Simulation summary

Crystal & Symmetry & Case & Theory & Volume per atom [Å^3/atom] & experiment \\
\hline
triclinic NbO2Br2 & #2 & - & r2SCAN+D4 & 20.6 & - \\
orthorhombic Li4CuCl5 & #65 & - & r2SCAN+rVV10 & 16.3 & - \\
tetragonal Mg2PdIn2 & #139 & - & r2SCAN+rVV10 & 20.3 & - \\
tetragonal CaMgAg5 & #119 & - & r2SCAN meta-GGA & 19.8 & - \\
inverse perovskite Sc3AlN & - & - & DFT (PBEsol) & 16.7 & - \\
tetragonal ordered Ge0.5Si0.5O2 & #113 & - & HSE06 hybrid DFT & 8.5 & - \\
monoclinic UV2O8 & #12 & without spin polarization & r2SCAN+rVV10 & 12.7 & UV2O8 (Pnma): volume = 15.90 Å³/atom (diffraction) \\
monoclinic RuAsSe & #14 & - & r2SCAN+rVV10 & 17.5 & - \\
orthorhombic RbHgF3 & #64 & - & r2SCAN meta-GGA & 20.2 & RbHgF3 (Pm-3m): volume = 17.86 Å³/atom (diffraction) \\
tetragonal SiO2 & #140 & - & r2SCAN+D3 & 12.4 & SiO2 (P3221): volume = 13.03 Å³/atom (diffraction) \\
trigonal ThCu2Sb2 & #164 & - & r2SCAN meta-GGA & 23.6 & - \\
rhombohedral Sc2TaMoC4 & #166 & - & r2SCAN meta-GGA & 11.4 & - \\
monoclinic Li2HfSe3 & #12 & - & r2SCAN meta-GGA & 20.5 & - \\
hexagonal PrPtAs & #194 & - & r2SCAN+rVV10 & 21.8 & - \\
K2PdIF3 & Amm2 & - & r2SCAN meta-GGA & 21.5 & - \\
LaAl3Br12 & P3121 & - & r2SCAN+rVV10 & 35.4 & - \\
hexagonal MgAl2S4 & #186 & - & r2SCAN+rVV10 & 20.5 & MgAl2S4 (Pnma): volume = 19.10 Å³/atom (diffraction) \\
BaSrCu2 & P63mc & - & r2SCAN meta-GGA & 33.4 & - \\
hexagonal CsPd3B & #191 & - & r2SCAN meta-GGA & 21.8 & - \\
orthorhombic Nb3Pt4Sn4 & #25 & - & r2SCAN meta-GGA & 22.0 & - \\
tetragonal GaPO4 & #82 & - & r2SCAN meta-GGA & 14.9 & GaPO4 (P3121): volume = 12.74 Å³/atom (293 K, diffraction) \\
orthorhombic CaZn2 & #74 & - & r2SCAN meta-GGA & 20.6 & - \\
orthorhombic LaGe & #62 & - & r2SCAN+rVV10 & 26.6 & LaGe (Cmcm): volume = 26.46 Å³/atom (diffraction) \\
orthorhombic AgPO3 & #20 & without spin polarization & r2SCAN+rVV10 & 14.9 & AgPO3 (P21/c): volume = 13.24 Å³/atom (293 K, diffraction) \\
rhombohedral Pd3Cd2Se2 & #166 & - & r2SCAN+rVV10 & 19.3 & - \\
rhombohedral Ba3B2S6 & #167 & - & r2SCAN+rVV10 & 26.1 & - \\
tetragonal HfSbTe & #129 & - & r2SCAN meta-GGA & 25.1 & - \\
orthorhombic Na2CuP & #63 & - & optB86b-vdW & 19.4 & volume = 20.05 Å³/atom (diffraction) \\
orthorhombic Ca2YH2F5 & #44 & - & r2SCAN meta-GGA & 11.9 & - \\
cubic Ba2InSbO6 & #225 & - & HSE06 hybrid DFT & 14.2 & - \\
trigonal InGe4SeI2 & #164 & - & r2SCAN+rVV10 & 28.9 & - \\
tetragonal Na2HgI4 & #115 & - & HSE06 hybrid DFT & 45.5 & - \\